AgCuAl3 (P3m1), (11-20) surface, 6.4 Å film
functional: PBE
remark: doubtful
average DOS within approximately ±0.2 eV of the Fermi level: 0.293 states/eV per atom

α-SnSe (Pnma, No. 62), 2D slab, 4L
functional: PBEsol
electron affinity (EA): 3.76 eV
experiment: SnSe (orthorhombic (GeS-type, Pnma)): electron affinity = 4.03 eV ((100) face, photoemission plus optical absorption)

GaTeCl (Pnnm), sheet, 2 layers
functional: LDA
remark: doubtful
m_e*: 0.23 m0

LiInTa₂N₄ (F222, No. 22)
functional: PBEsol
average DOS within approximately ±0.4 eV of the Fermi level: 0.272 states/eV per atom

NbSnS₂Se₂ (Cm, No. 8)
functional: PBE+D3(BJ)
volume: 22.4 Å³/atom

ordered Ta₀.₅Nb₀.₅C (P6̄m2, No. 187), Vac_C⁰ (next to 3 Nb and 2 Ta), 32-atom supercell, referenced to the pure elements
functional: PET-OMAD-S (machine-learned potential)
defect formation energy: 1.53 eV

GaAlPSb (112̄0) surface (P3m1, No. 156), 6.2 Å thick film
functional: PBE
E_vac − E_VBM: 5.05 eV

HfPtSi (Pnma, No. 62)
functional: PBE
a: 6.594 Å
unit cell dimension b: 3.903 Å
c: 7.569 Å
experiment: a = 6.55, b = 3.881, c = 7.505 Å (quoted from experiment, on the paper's own axes)

IrCo (112̄0) surface (R3̄m, No. 166), 5.2 Å thick film
functional: PBE
net magnetic moment μ: 0.95 μB/atom

Co₂CuS₄ (Fd3̄m, No. 227)
functional: PBEsol
volume: 14.5 Å³/atom
experiment: volume = 15.14 Å³/atom (diffraction)

ordered Sn₀.₅Si₀.₅O₂ (010) surface (P2₁2₁2, No. 18), 7.4 Å thick film
functional: PBE0@PBE
computed E_gap: 4.21 eV

Li₂Sn₅ (100) surface (P4/mbm, No. 127), 5.1 Å thick film
functional: PBEsol
E_vac − E_F: 3.80 eV

Hf₂CN (R3̄m, No. 166), N_C⁰, supercell of 28 atoms
functional: TPSS
average DOS within approximately ±0.4 eV of the Fermi level: 0.232 states/eV per atom

B20 MnSi (001) surface (P2₁3, No. 198), 9.0 Å thick film
functional: RPBE
remark: doubtful: it includes the strain energy of another functional's geometry
surface formation energy: 1.87 J m-2

CuSnO₂ (P4mm, No. 99)
functional: PBE+D3(BJ)
average DOS within approximately ±0.2 eV of the Fermi level: 0.461 states/eV per atom
average electron speed at the Fermi level: 3.224 10⁵ m/s

zinc-blende Si₀.₅Ge₀.₅ (110) surface, 5.9-Å-thick slab passivated with hydrogen
functional: PW91+SOC
electron affinity (EA): 3.21 eV

ordered Hf₀.₇₅Zr₀.₂₅S₂ (P3̄m1, No. 164), 2D slab, 1L
functional: PBE+D3(BJ)
mean nearest-neighbour distance: 2.543 Å
thickness between the outermost atoms: 2.909 Å
a: 7.246 Å

ordered In₀.₂₅Al₀.₇₅ (P6₃/mmc, No. 194)
functional: r2SCAN
remark: doubtful: it includes the strain energy of another functional's geometry
ΔH_f: 0.20 eV atom⁻¹

rutile WO₂ (P4₂/mnm, No. 136), N_O, dopant: N, 25%
functional: r2SCAN
a: 4.913 Å
c: 2.785 Å
average bond length at the dopant site (3 nearest neighbors): 1.977 Å
relative change in volume per atom: 0.970 %

AuGa, (001) film, about 13 Å thick, with Zn for the outermost Ga
functional: LDA
E_vac − E_F: 4.00 eV

Ti7CN6 (R-3m)
functional: PBEsol
a: 2.982 Å
c: 51.12 Å

RbKBrI (R3m, No. 160), Br_I⁰, supercell of 28 atoms
functional: PBE0
computed widest band gap in the vicinity of the Fermi level: 5.805 eV
computed gap between the highest occupied and lowest unoccupied levels: 5.805 eV

ordered Ge₀.₅Si₀.₅O₂ (001) surface (P2₁, No. 4), 7.0 Å thick film
functional: PBEsol
computed minimum direct band gap: 2.961 eV

YScAlN₃ (Pm, No. 6), Vac_Al⁰ (6-fold site), supercell of 24 atoms
functional: optB88-vdW
remark: doubtful: the moment doesn't fit the electron count, so bands are partly filled on this k-mesh
total spin moment m_s of the cell: 2.249 μ_B
highest spin magnetic moment among all atomic sites: 0.364 μ_B